First-principles data

Compound  Symmetry  Functional  Volume [Å³ per atom]  experiment
indium bismuthide  P-6m2, no. 187  AM05  28.6  InBi (P4/nmm): volume = 29.88 Å³/atom (diffraction)